{"formula": "Sc4Ba3O9", "sg": "R-3", "xc": "DFT-HSE06", "computed smallest direct gap [eV]": 5.326}
{"formula": "w-boron nitride", "case": "ε_biax = +0.5% in the (11-20) plane", "experiment": "BN (hexagonal (layered), P63/mmc): smallest direct gap 6.42 eV (film, 300 K, photocurrent excitation spectroscopy)", "xc": "non-SCC DFTB (tight binding)", "computed smallest direct gap [eV]": 8.713}